Calculated properties

DFT-PBE gives Sb₂O₃ (Fd-3m, cubic) a volume per atom of 19.4 Å3/atom. In experiments on Sb2O3 (Fd-3m), the volume is 17.34 Å³/atom (diffraction).

vdW-DF2 predicts that LaNiC₂ (Amm2, orthorhombic) has a volume per atom of 15.2 Å3/atom.